Calculated properties

According to HSE12s, tetragonal IrAuCd2In2 (space group P4/mmm) has a volume of 22.5 Å3/atom.

At the r2SCAN+rVV10 level, Mg2Ge2Se3Te3 (space group Cm) (+2% biaxial strain in the (001) plane, other dimensions held) shows an average distance from each atom to its closest neighbor of 2.648 angstrom, a min. Se–1NN distance of 2.561 angstrom and a longest center-to-vertex distance in the Se coordination polyhedron of 3.498 angstrom.

At the SevenNet-l3i5 (machine-learned potential) level, MnGaGe (space group P4/nmm) (+1% biaxial strain in the (001) plane) shows an elastic strain energy of 1.328 meV per atom and an avg. in-plane stress (+ = tension) of 1.354 GPa.

At the RS-DDH level, cubic CuGaC4N4 (space group P-43m) shows a calculated band gap of 6.21 eV.

According to DFT-LDA, cubic NbCo4Pt (space group F-43m) has an E_f of -0.26 eV atom⁻¹.

According to DFT (PBEsol), double perovskite Ba2CdWO6 (space group Fm-3m) has a lowest ω_opt(Γ) (< 0 if imaginary) of -106.0 cm^-1.

At the vdW-DF-C09 level, orthorhombic ordered Nb3In0.25Al0.75 (space group Pmmm) (+0.75% uniaxial strain along [010]) shows a calculated band gap of 0.00 eV.

At the DFT (PBEsol) level, orthorhombic Sc3Hf2TaIr6 (space group Cmmm) shows a density of electronic states g(E) within roughly 0.4 eV on either side of the Fermi level of 0.638 states/eV per atom.

According to r2SCAN meta-GGA, tetragonal PtAgIr6 (space group P4/mmm) has a ρ of 20.64 g/cm3, an average distance from each atom to its closest neighbor of 2.725 angstrom, an a of 3.891 angstrom, a unit-cell parameter c of 7.738 angstrom and a mean bond length between the Ir site and its 12 nearest neighbours of 2.746 angstrom.

According to DFT (PBEsol), In2B4PSb5 (space group P3m1) (-1.5% biaxial strain in the (0001) plane) has a density of electronic states g(E) within roughly 0.4 eV on either side of the Fermi level of 0.321 states/eV per atom.

According to r2SCAN meta-GGA, Zn4S2SeTe (space group P3m1) has a reciprocal of the direction-averaged inverse hole effective mass of 0.328 mₑ.

At the HSE06 hybrid DFT level, TaP (space group I41md) (+1.6% uniaxial strain along [110], other dimensions held) shows a calculated band gap of 0.00 eV. In the lab, unstrained TaP (I41md) shows a band gap of 0 eV (metallic, no gap).

According to DFT (PBEsol), rhombohedral HoInSe2 (space group R-3m) has a volume of 26.7 Å3/atom.

At the LDA (VWN) level, CsSrH3 (space group Pm-3m) (+1% uniaxial strain along [001]) shows a calculated minimum direct band gap of 2.397 eV.

At the r2SCAN meta-GGA level, orthorhombic ZnTiO3 (zinc metatitanate) (space group Pnma) shows a bulk modulus K of 216 GPa.

At the r2SCAN meta-GGA level, orthorhombic Ni5In3 (space group Cmmm) (+1.6% biaxial strain in the (010) plane, other dimensions held) shows a density of electronic states g(E) within roughly 0.2 eV on either side of the Fermi level of 0.582 states/eV per atom, an elastic strain energy of 7.042 meV per atom and an avg. in-plane stress (+ = tension) of 4.868 GPa.

According to r2SCAN meta-GGA, monoclinic Ta2Hf3CrN6 (space group C2/m) (on the lattice of Ta2W3CrN6) has an average distance from each atom to its closest neighbor of 2.122 angstrom and a mean bond length between the Hf site and its 6 nearest neighbours of 2.241 angstrom.

At the r2SCAN+rVV10 level, Ta4WSSe9 (space group R3m) shows an E_f of -0.89 eV atom⁻¹.

According to HSE06 hybrid DFT, CaMgCu2As2 (space group P-3m1) (on the lattice of CaMgCu2P2) has a calculated band gap of 0.00 eV.

At the r2SCAN+rVV10 level, rhombohedral ScSb3Se6 (space group R-3m) (+0.5% biaxial strain in the (0001) plane) shows a volume of 26.7 Å3/atom.

According to LAK, trigonal La2GeBr2 (space group P-3m1) (+2.25% shear strain between [1-100] and [11-20]) (remark: doubtful) has an electron effective mass of 0.36 mₑ.

According to r2SCAN+SOC, V2CrC6 (space group P6/mmm) (on the lattice of V2CrB6) has a density of electronic states g(E) within roughly 0.2 eV on either side of the Fermi level of 0.644 states/eV per atom, a largest on-site spin moment of 2.360 μB and a magnitude of the largest atomic orbital magnetic moment of 0.016 μB.

At the HSEsol level, monoclinic ordered Mg0.5Hg0.5Se (space group Cm) shows a calculated band gap of 1.01 eV.

At the MACE-MPA-0 (machine-learned potential) level, rhombohedral Cd7Se6Te (space group R3m) shows a Voigt–Reuss–Hill shear modulus of 12.85 GPa, a Hill-averaged Young's modulus of 34.68 GPa, an elastic stiffness coefficient c11 of 60.02 GPa, an elastic stiffness coefficient c12 of 29.70 GPa, an elastic stiffness coefficient c13 of 25.38 GPa and an elastic stiffness coefficient c33 of 63.59 GPa.